## orthorhombic GeSi₅ (space group Imm2, #44), at 6 GPa
DFT-PBEsol results
remark: without LO-TO splitting
highest phonon wavenumber at q = 0 (without LO–TO splitting): 533 1/cm

## CuCo7 (space group P4/mmm)
SevenNet-l3i5 (machine-learned potential) results
remark: without LO-TO splitting
highest phonon wavenumber at q = 0 (without LO–TO splitting): 246 1/cm

## cubic Ir₂MgO₄ (space group Fd3̄m, #227), +3% biaxial strain in the (001) plane
PET-OMAD-S (machine-learned potential) results
remark: without LO-TO splitting
highest phonon wavenumber at q = 0 (without LO–TO splitting): 578 1/cm

## cubic AlCu (space group Pm3̄m, #221)
PET-MAD-S 1.6 (machine-learned potential) results
remark: without LO-TO splitting
highest phonon wavenumber at q = 0 (without LO–TO splitting): 258 1/cm

## rhombohedral Ru₄GeSi₃ (space group R3, #146)
DFT-PBE results
remark: without LO-TO splitting
highest phonon wavenumber at q = 0 (without LO–TO splitting): 424 1/cm

## rock-salt zirconium(III) nitride, +4.5% biaxial strain in the (110) plane, other dimensions held
vdW-DF results
remark: without LO-TO splitting
highest phonon wavenumber at q = 0 (without LO–TO splitting): 403 1/cm

## trigonal AlGaAs₂ (space group P3m1, #156)
SCAN results
remark: without LO-TO splitting
highest phonon wavenumber at q = 0 (without LO–TO splitting): 366 1/cm

## tetragonal zirconium titanate (space group I4̄m2, #119), +3% uniaxial strain along [001]
CHGNet 0.3.0 (machine-learned potential) results
remark: without LO-TO splitting
highest phonon wavenumber at q = 0 (without LO–TO splitting): 606 1/cm
measured: unstrained ZrTiO4 (alloy, Pbcn): highest zone-centre phonon = 799 cm⁻¹ (Raman spectroscopy)

## cubic FeMo₄S₈ (space group F4̄3m, #216)
PET-OMat-S (machine-learned potential) results
remark: without LO-TO splitting
highest phonon wavenumber at q = 0 (without LO–TO splitting): 430 1/cm

## tetragonal Ti₂CaBaO₆ (space group P4mm, #99)
rigid-ion Morse (force field) results
remark: doubtful; without LO-TO splitting
highest phonon wavenumber at q = 0 (without LO–TO splitting): 764 1/cm

## L21 InCu₂La, -3% uniaxial strain along [111]
DFT-PBEsol results
remark: without LO-TO splitting
highest phonon wavenumber at q = 0 (without LO–TO splitting): 158 1/cm

## hexagonal indium(II) telluride (space group P6₃/mmc, #194), on the lattice of InSe
DFT (LDA) results
remark: without LO-TO splitting
highest phonon wavenumber at q = 0 (without LO–TO splitting): 247 1/cm

## monoclinic GeSiO₄ (space group P2₁, #4), -1.5% biaxial strain in the (001) plane
DFT (r2SCAN) results
remark: without LO-TO splitting
highest phonon wavenumber at q = 0 (without LO–TO splitting): 1155 1/cm

## hexagonal germanium(IV) oxide (space group P6₂22, #180), on the lattice of TiO2
DFT (r2SCAN) results
remark: without LO-TO splitting
highest phonon wavenumber at q = 0 (without LO–TO splitting): 852 1/cm
measured: unstrained GeO2 (rutile-type, P42/mnm): highest zone-centre phonon = 873 cm⁻¹ (300 K, micro-Raman spectroscopy)

## trigonal Si₂CGe (space group P3m1, #156), -1.2% uniaxial strain along [0001]
DFT (LDA) results
remark: without LO-TO splitting
highest phonon wavenumber at q = 0 (without LO–TO splitting): 739 1/cm

## trigonal PbSiC₂ (space group P3m1, #156)
DFT-PBEsol results
remark: without LO-TO splitting
highest phonon wavenumber at q = 0 (without LO–TO splitting): 835 1/cm

## B₂PN, two-dimensional (2D) nanosheet
WC results
remark: without LO-TO splitting
highest phonon wavenumber at q = 0 (without LO–TO splitting): 1246 1/cm

## beta-trisilicon tetranitride, +2.25% uniaxial strain along [0001]
non-SCC DFTB (tight binding) results
remark: without LO-TO splitting
highest phonon wavenumber at q = 0 (without LO–TO splitting): 1119 1/cm
measured: unstrained Si3N4 (P63/m): highest zone-centre phonon = 1047 cm⁻¹ (Raman)

## SnGeO4 (space group I-4m2)
DFT-PBE results
remark: without LO-TO splitting
highest phonon wavenumber at q = 0 (without LO–TO splitting): 753 1/cm

## wurtzite InP (space group P63mc)
GFN1-xTB (tight binding) results
remark: without LO-TO splitting
highest phonon wavenumber at q = 0 (without LO–TO splitting): 336 1/cm
measured: InP (zincblende, F-43m): highest zone-centre phonon = 308.2 cm⁻¹ (4.2 K, quoted from earlier work)

## fluorite hafnium(IV) oxide
DFT-PBE results
remark: without LO-TO splitting
highest phonon wavenumber at q = 0 (without LO–TO splitting): 571 1/cm
measured: HfO2 (P21/c): highest zone-centre phonon = 773 cm⁻¹ (Raman scattering)

## NbW (space group Cmmm), +0.75% uniaxial strain along [010]
optB88-vdW results
remark: without LO-TO splitting
highest phonon wavenumber at q = 0 (without LO–TO splitting): 226 1/cm

## rhombohedral Co₆RuFeSi₈ (space group R3, #146)
SevenNet-l3i5 (machine-learned potential) results
remark: without LO-TO splitting
highest phonon wavenumber at q = 0 (without LO–TO splitting): 435 1/cm

## Cd4SeSTe2 (space group Pm)
Stillinger-Weber (force field) results
remark: without LO-TO splitting
highest phonon wavenumber at q = 0 (without LO–TO splitting): 339 1/cm

## TaSTe, sheet, +4% biaxial strain in its plane
DFT-PBE results
remark: without LO-TO splitting
highest phonon wavenumber at q = 0 (without LO–TO splitting): 294 1/cm

## trigonal AlGa₃In₂P₆ (space group P3m1, #156)
PET-MAD-S 1.6 (machine-learned potential) results
remark: without LO-TO splitting
highest phonon wavenumber at q = 0 (without LO–TO splitting): 452 1/cm

## anatase titanium(IV) oxide (space group I4₁/amd, #141)
PET-OMat-S (machine-learned potential) results
remark: without LO-TO splitting
highest phonon wavenumber at q = 0 (without LO–TO splitting): 605 1/cm
measured: highest zone-centre phonon = 639 cm⁻¹ (anatase, powder, Raman)

## NbTaC2 (space group P4/mmm)
DFT (r2SCAN) results
remark: without LO-TO splitting
highest phonon wavenumber at q = 0 (without LO–TO splitting): 594 1/cm

## 1T-hafnium(IV) sulfide (space group P3̄m1, #164), -3% biaxial strain in the (0001) plane
DFT (LDA) results
remark: without LO-TO splitting
highest phonon wavenumber at q = 0 (without LO–TO splitting): 358 1/cm
measured: unstrained HfS2 (1T, P-3m1): highest zone-centre phonon = 337.4 cm⁻¹ (single crystal, 300 K, Raman scattering)

## cubic MoCsH₃ (space group Pm3̄m, #221)
DFT-PBEsol results
remark: without LO-TO splitting
highest phonon wavenumber at q = 0 (without LO–TO splitting): 757 1/cm

## monoclinic copper metastannate (space group C2/m, #12)
SevenNet-l3i5 (machine-learned potential) results
remark: without LO-TO splitting
highest phonon wavenumber at q = 0 (without LO–TO splitting): 608 1/cm

## trigonal NbVN (space group P3m1, #156)
MACE-MPA-0 (machine-learned potential) results
remark: without LO-TO splitting
highest phonon wavenumber at q = 0 (without LO–TO splitting): 494 1/cm